First-principles data

compound	symmetry	system	experiment	theory	remark	magnetic moment [μ_B/atom]
Co₂SrO₃	Cmmm	spins ferromagnetic	-	GGA-PBE	-	0.57
FeNi	Pm3̄m	at 2.5 GPa	FeNi (alloy, Fm-3m) at ambient pressure: saturation moment per atom = 1.64 μB (magnetic induction)	DFT-LDA	-	1.65
Rh₂CuO₄	Fd3̄m	-	-	GGA-PBE	-	0.07
CoMo	R-3m	-	-	WC	not the ground state	0.17
Hg₉Co₂K	P6/mmm	-	-	DFT-LDA	-	0.20
Fe2AlB2	Cmmm	-	saturation moment per atom = 0.48 μB (2 K, saturation magnetisation)	GGA-PBEsol	-	0.51
In₂CuCo	P4/mmm	-	-	DFT-LDA	not the ground state	0.13
ilmenite FeTiO₃	-	+1% uniaxial strain along [0001]	-	GGA-PBEsol	-	0.80